DFT results

K3Pu3GeS8 [#166] by r2SCAN+rVV10 -> magnitude of the Pu spin magnetic moment with spin-orbit coupling 4.16 Bohr magnetons, net spin moment with SOC 12.57 μB per formula unit
Li2ScIO6 [#146] by r²SCAN -> formation enthalpy -1.87 eV/atom
LaBi2RuO8 [#65] by r²SCAN -> average volume per atom 15.3 Å³/atom
CaLa2Co2 [#65] by r²SCAN -> principal EFG component Vzz at the Ca site 0.59 ×10²¹ V/m², Ca-site field-gradient asymmetry parameter 0.55, magnitude of CQ(Ca) 0.578 MHz, highest zero-field quadrupole resonance frequency of the Ca nuclei 0.120 MHz, principal EFG component Vzz at the La site -2.91 ×10²¹ V/m², La-site field-gradient asymmetry parameter 0.23
Cs4PoO5 [#79] by r²SCAN -> average volume per atom 24.7 Å³/atom
ZrCo4Au [F-43m] by r²SCAN -> mean atoms-in-molecules (AIM) basin volume for Zr 12.8 Å3, mean atoms-in-molecules (AIM) basin volume for Co 12.1 Å3, mean atoms-in-molecules (AIM) basin volume for Au 19.6 Å3
Ti4CON2 [#10] by r²SCAN -> average volume per atom 9.7 Å³/atom
Zr13Co2 [#2] by r²SCAN -> elastic stiffness C11 136 GPa, elastic stiffness C12 80.0 GPa, elastic stiffness C13 77.7 GPa, elastic stiffness C22 134 GPa, elastic stiffness C23 74.4 GPa, elastic stiffness C33 129 GPa
SrIrO3 [C2/c] by HSE06 -> calculated band gap 0.00 eV; vs measured: SrIrO3 (Pnma): band gap 0 eV (a metal, no gap)
ZrPtCuZn [#216] by r²SCAN -> Drude plasma energy ħΩ_p 4.73 eV, √⟨v_F²⟩ 4.76 ×10⁵ m/s, resistivity–mean free path product (ρλ) 10.8 ×10⁻¹⁶ Ω m²
NiPt6Au [P4/mmm] by r²SCAN -> average volume per atom 15.1 Å³/atom
RbErSnTe3 [#11] by r2SCAN+rVV10 (remark: 4f levels left out) -> calculated band gap 1.10 eV
SrCu3Cr4O12 [#204] by HSE06 -> calculated band gap 0.00 eV
ordered Y2Te2.5Se0.5 [#12] by r2SCAN+rVV10 -> formation enthalpy -1.67 eV/atom
KSr2AcSe4 [P2/m] by r2SCAN with spin–orbit coupling -> split-off energy Δso 0.32 eV, spin-splitting energy ΔE (VB) 0.00 meV, valence-band spin-splitting coefficient α 0.00 eV Å, conduction-electron spin splitting 0.00 meV, spin-splitting coefficient αCB 0.00 eV Å
MnPd5Sn [#123] by r²SCAN -> reflectivity (450 nm) 59 %, reflectivity (550 nm) 59 %, reflectivity (633 nm) 59 %, reflectivity (650 nm) 59 %